Simulation summary

1. TaScO$_{4}$ in P2$_{1}$/c, No. 14: r²SCAN bulk modulus K 205 GPa
2. Sn$_{5}$Al$_{3}$Ir$_{8}$Ta$_{8}$Li$_{3}$ in Pmm2, No. 25: r²SCAN r2SCAN electronic dielectric constant 17.51
3. CsAuO2 in Cmcm: r²SCAN mass density 6.09 g/cm³, E$_{coh}$ 3.34 eV atom⁻¹
4. TaRhO$_{4}$ in P2, No. 3: r²SCAN net spin moment 0.00 μB/atom
5. Mg$_{2}$Sr$_{2}$Sb$_{2}$Te in R$\bar{3}$m, No. 166: r2SCAN+rVV10 shear modulus G 28 GPa, Young's modulus 67 GPa
6. Zn6(IO6)2(O2) in P-1: r²SCAN (remark: the magnetic order is undecided) maximum local moment m$_{max}$ 0.23 μ_B, spontaneous magnetization 0.02 T, abs(P(E$_{F}$)) 69 %, magnetic energy difference ΔE = E$_{other}$ − E$_{FM}$ (lowest-energy other order) 0.2 meV per magnetic atom
7. SnSO$_{4}$F$_{2}$ in P2$_{1}$/c, No. 14: r2SCAN+rVV10 bulk modulus K 33 GPa
8. PbTi2O5 in Pnma, no spin: r2SCANh calculated smallest direct band-gap energy E$_{g}$,dir 3.77 eV, mass density 6.12 g/cm³
9. Cu$_{6}$Y$_{4}$Cs$_{3}$O$_{4}$I$_{13}$ in Pmma, No. 51: PBEsol atomic volume 29.9 Å³/atom
10. Ga$_{16}$Y$_{7}$Sb in Cm, No. 8, (111) surface plane: r²SCAN surface energy σ 0.93 J m⁻²
11. Mg$_{6}$SbPN$_{2}$ in P4/mmm, No. 123: r²SCAN E$_{form}$ -0.81 eV atom⁻¹
12. Bi$_{18}$Zr$_{27}$Cs$_{2}$N$_{18}$ in P$\bar{6}$m2, No. 187: r²SCAN net spin moment 0.00 μB/atom
13. ThCu2Si2 in I4/mmm: r²SCAN mass density 8.35 g/cm³, decomposition energy (negative if stable) -77 meV/atom, E$_{coh}$ 5.21 eV atom⁻¹, density of states at the Fermi level 0.27 per eV per atom
14. HfGeSe in P4/nmm, No. 129: r2SCAN+rVV10 calculated band gap E$_{g}$ 0.00 eV
15. Ta$_{5}$CrS$_{4}$ in Aem2, No. 39: HSE06 calculated band gap E$_{g}$ 0.00 eV
16. Pd5Se4 in I4/m: LDA E$_{form}$ -0.25 eV atom⁻¹
17. Al$_{5}$CuO$_{8}$ in P4$_{3}$32, No. 212: r²SCAN shear modulus G 115 GPa, Young's modulus 294 GPa
18. Zn$_{8}$Mg$_{63}$GeN$_{48}$ in P3, No. 143: r²SCAN decomposition energy (negative if stable) 71 meV/atom
19. MgCaO$_{2}$ in R$\bar{3}$m, No. 166: r²SCAN mass density 3.50 g/cm³, decomposition energy (negative if stable) 96 meV/atom, E$_{coh}$ 5.37 eV atom⁻¹
20. Ti$_{3}$Nd$_{2}$O$_{9}$ in Cm, No. 8, ion: Cu, by: interstitial, directions: 1: r2SCAN (on a learned potential's structures, which DFT didn't relax again where its forces were small, with any size correction from that potential's own relaxations) interstitial Cu migration barrier along the lowest-energy path 4.15 eV
21. calciborite (CaB$_{2}$O$_{4}$) in Pccn, No. 56: HSE06 calculated band gap E$_{g}$ 7.91 eV
22. Ti$_{6}$Zr$_{4}$Cs$_{8}$Ge$_{6}$O$_{35}$Te in P1, No. 1: r²SCAN E$_{form}$ -2.67 eV atom⁻¹
23. Ta$_{6}$Ba$_{3}$Si$_{4}$O$_{26}$ in P$\bar{6}$2m, No. 189, (10$\bar{1}$2) surface plane: r²SCAN surface energy σ 1.50 J m⁻²
24. CoFeHf in Imma, No. 74, (101) surface plane: r²SCAN surface energy σ 2.66 J m⁻²
25. CeNi2Zn3 in P6/mmm: r²SCAN E$_{form}$ -0.36 eV atom⁻¹
26. Cs2Pb2O3 in I213: HSE06 calculated band gap E$_{g}$ 2.46 eV
27. HfGaSe$_{3}$ in R3m, No. 160: r2SCAN+rVV10 mass density 6.47 g/cm³, decomposition energy (negative if stable) 0 meV/atom, E$_{coh}$ 4.76 eV atom⁻¹
28. Lu$_{3}$TbBr$_{6}$ in C2/m, No. 12: r2SCAN+rVV10 shear modulus G 13 GPa, Young's modulus 32 GPa
29. Bi$_{2}$MnZr$_{4}$ in I4/mcm, No. 140: r²SCAN E$_{form}$ -0.41 eV atom⁻¹
30. GaCu$_{2}$Ba$_{2}$ in Immm, No. 71: PBEsol bulk modulus K 31 GPa
31. CoMn$_{11}$P$_{23}$N in P1, No. 1: r²SCAN atomic volume 13.4 Å³/atom
32. VLaO$_{4}$ in I4$_{1}$/a, No. 88: HSE06 calculated band gap E$_{g}$ 4.79 eV; vs observed: VLaO4 (monoclinic monazite, P21/c): band gap = 3.4 eV (powder, 300 K, diffuse reflectance)